DFT results

Compound & Symmetry & Case & measured & Method & Average volume per atom [A^3/atom] \\
\hline
beta-tridymite silicon(IV) oxide & P6$_3$/mmc & -1.2% uniaxial strain along [11-20] & unstrained SiO2 (P63/mmc): volume = 15.23 Å³/atom (diffraction) & Vashishta (force field) & 17.0 \\
RuW$_7$ & Im$\bar{3}$m & - & - & DFT-r2SCAN & 15.5 \\
PdPt$_3$Se$_3$Te & Pm & - & - & DFT-r2SCAN & 22.9 \\
ThAu$_2$ & P6/mmm & - & volume = 22.25 Å³/atom (diffraction) & DFT-r2SCAN & 22.8 \\
InLi$_3$O$_2$ & Cmme & - & - & r²SCAN+D4 & 13.9 \\
MoCrS6 & Pm & - & - & PBE+D3(BJ) & 24.6 \\
hexagonal germanium(IV) oxide & - & at 3 GPa & GeO2 (P3221) at ambient pressure: volume = 13.53 Å³/atom (diffraction) & PET-OMat-S (machine-learned potential) & 13.4 \\
ordered Sn$_{0.375}$Si$_{0.625}$ & P3m1 & - & - & DFT-r2SCAN & 25.3 \\
Sb2Te3 & R-3m & - & volume = 31.97 Å³/atom (302 K, diffraction) & PBE+D3(BJ) & 31.5 \\
CaMnS$_3$ & I4/m & - & - & DFT-PBE & 18.9 \\
Sr2TiIrO6 & P4/mcc & - & - & DFT-PBE & 12.4 \\
Li$_6$SiWTe$_8$ & P$\bar{4}$2m & - & - & AM05 & 36.6 \\